Computed values

crystal & space group & system & experiment & theory & remark & result \\
\hline
tetragonal ordered ZnSe$_{0.5}$S$_{0.5}$ & P$\bar{4}$m2 & 2 + 2 superlattice & - & DFT (LDA) & - & hole mass (harmonic mean over directions) 0.263 m_e \\
orthorhombic ordered In$_{0.5}$Ga$_{0.5}$P & Cmmm & 1 + 1 superlattice & - & DFT-r2SCAN & - & hole mass (harmonic mean over directions) 0.255 m_e \\
tetragonal Al$_{2}$Te$_{3}$ & I4$_{1}$md & - & - & DFT-PBEsol & - & hole mass (harmonic mean over directions) 0.372 m_e; median energy of the optical transitions 4.432 eV \\
BaSrMg2P2H2 & P3m1 & 1 + 1 superlattice & - & TASK & - & hole mass (harmonic mean over directions) 0.673 m_e \\
trigonal ordered CsZnAs$_{0.5}$P$_{0.5}$ & P$\bar{3}$m1 & 2 + 2 superlattice & - & DFT-PBEsol & doubtful: the gap is so narrow that the bands may be inverted & hole mass (harmonic mean over directions) 0.125 m_e \\
wurtzite MgS & - & - & - & DFT-PBEsol & - & hole mass (harmonic mean over directions) 0.678 m_e; shear modulus (Hill average) 17.75 GPa; Young's modulus (Hill average) 48.33 GPa; elastic constant C11 85.09 GPa; elastic constant C12 50.52 GPa; elastic constant C13 44.25 GPa \\
MnWO4 & P2/c & - & ordered moment 4.6 μB (for Mn, at a low temperature, by neutron powder diffraction, on a polycrystal) & DFT-PBEsol & not the ground state & hole mass (harmonic mean over directions) 0.866 m_e; largest spin moment on one atom 4.096 μB \\
orthorhombic ordered Rb$_{0.5}$K$_{0.5}$NbO$_{3}$ & Amm2 & 1 + 1 superlattice & - & LMBJ & doubtful & hole mass (harmonic mean over directions) 2.005 m_e \\
fergusonite LuNbO4 & C2/c & - & - & DFT-PBEsol & - & hole mass (harmonic mean over directions) 1.740 m_e \\
orthorhombic PNCl$_{2}$ & Cmc2$_{1}$ & - & - & GLLB-SC & doubtful & hole mass (harmonic mean over directions) 3.617 m_e \\
delafossite ScAgO$_{2}$ & - & - & - & DFT (LDA) & - & hole mass (harmonic mean over directions) 0.651 m_e \\
PbSn2S2Se & Cmc21 & - & - & DFT-PBEsol & - & hole mass (harmonic mean over directions) 0.276 m_e \\
cubic InCl & Fm$\bar{3}$m & - & - & DFT-r2SCAN & - & hole mass (harmonic mean over directions) 0.297 m_e \\
α-cristobalite SiO2 & P41212 & - & - & DFT-r2SCAN & - & hole mass (harmonic mean over directions) 1.867 m_e \\
monoclinic KCsCAs$_{2}$ & Cm & 3 + 3 superlattice & - & DFT-r2SCAN & doubtful & hole mass (harmonic mean over directions) 1.179 m_e \\
RbCsKCu3P2 & R3m & 1 + 1 superlattice & - & DFT-r2SCAN & - & hole mass (harmonic mean over directions) 1.223 m_e \\